DFT results

## Fe4C3O in R-3m, No. 166
MACE-MPA-0 (machine-learned potential) results
volume: 9.3 Å³ per atom

## Ni2PtRh2Cu3 in Cm, No. 8
PET-OMat-S (machine-learned potential) results
volume: 12.8 Å³ per atom

## NbZnI4 in C2/m
vdW-DF-cx results
volume: 31.0 Å³ per atom

## Co8WTa3 in R3m, No. 160, NM calculation
DFT-PBEsol results
volume: 12.1 Å³ per atom

## AgCoLa2 in P21/m, No. 11, +1.5% strain applied along the [010] axis
DFT-PBEsol results
volume: 24.1 Å³ per atom

## ZnSiO3 in Pnma, No. 62
DFT-r2SCAN results
volume: 8.3 Å³ per atom
experiment: ZnSiO3 (C2/c): volume = 11.05 Å³/atom (diffraction)

## TaHfK2O6 in P4/mmm, No. 123, P4/mmm chemical order, 33% hetero-pairs
DFT-r2SCAN results
volume: 13.5 Å³ per atom

## SnAu2Mn in Fm-3m, No. 225
MACE-MPA-0 (machine-learned potential) results
volume: 18.9 Å³ per atom